| Crystal | Space group | Case | Theory | Remark | Volume [Å^3/atom] | experiment |
|---|---|---|---|---|---|---|
| α-Mn2O3 | Ia-3 | - | DFT-PBEsol | - | 10 | volume 10.48 Å³/atom (diffraction) |
| HfSi5N8 | R-3m | - | GFN1-xTB (tight binding) | - | 9 | - |
| Pd2Pt2SeSTe2 | P3m1 | - | PET-OMat-S (machine-learned potential) | - | 20 | - |
| Cr8Ni12B6Sn3 | Fm-3m | - | DFT-PBE | - | 11 | - |
| Pb2SSe | P4/mmm | -2.4% biaxial strain in the (110) plane | DFT (LDA) | - | 25 | - |
| InAlSb2 (indium aluminum antimonide) | P-4m2 | -0.75% biaxial strain in the (001) plane | DFT-r2SCAN | - | 32 | - |
| zinc-blende GaP | F-43m | - | DFT-PBEsol | - | 20 | volume 20.24 Å³/atom (diffraction) |
| KNaTe | Pnma | - | MACE-MPA-0 (machine-learned potential) | - | 34 | volume 33.78 Å³/atom (diffraction) |
| SnSiGe2 | Cm | -1% biaxial strain in the (001) plane | WC | - | 25 | - |
| CuPt-ordered GaAlAs2 | - | - | PBE+D3(BJ) | - | 23 | - |
| rock-salt KCl | - | - | DFT-r2SCAN | - | 31 | volume 30.94 Å³/atom (diffraction) |
| WSnS2Te2 | Imm2 | - | DFT-PBEsol | - | 28 | - |
| Au3Cu3Sn2 intermetallic | Amm2 | -1.5% uniaxial strain along [010] | DFT-PBEsol | - | 16 | - |
| HfTiSiGe | Pmm2 | at 2 GPa | MACE-MPA-0 (machine-learned potential) | doubtful | 17 | - |
| Sb2Se3 | P2_1/m | - | PET-MAD-S 1.6 (machine-learned potential) | doubtful: it relaxed to a cell whose proportions differ from the given one's by over 8% | 30 | Sb2Se3 (Pnma): volume 26.92 Å³/atom (diffraction) |
| AlB2-type YB2 | P6/mmm | - | PET-MAD-S 1.6 (machine-learned potential) | - | 12 | volume 11.98 Å³/atom (diffraction) |
| Co3Ag3Sn2 intermetallic | R3m | spins ferromagnetic | DFT-PBE | - | 17 | - |
| TiVO3 (titanium vanadium oxide) | R3c | +2% biaxial strain in the (10-10) plane | DFT-r2SCAN | - | 10 | - |
| Ti2Ag intermetallic | I4/mmm | - | DFT-PBE | - | 17 | - |
| anti-NiAs-type NbN | - | - | MACE-MPA-0 (machine-learned potential) | - | 11 | volume 10.55 Å³/atom (diffraction) |
| Mg3CdCu4O8 (magnesium cadmium copper oxide) | Amm2 | - | DFT-PBE | - | 12 | - |
| HfSiC2 | P3m1 | - | LAK | - | 13 | - |
| MnSn2 intermetallic | I4/mcm | -1.5% biaxial strain in the (100) plane | DFT-PBEsol | - | 18 | unstrained MnSn2 (I4/mcm): volume 20.13 Å³/atom (diffraction) |
| In2PSb | R3m | at 8 GPa | DFT-PBE | - | 28 | - |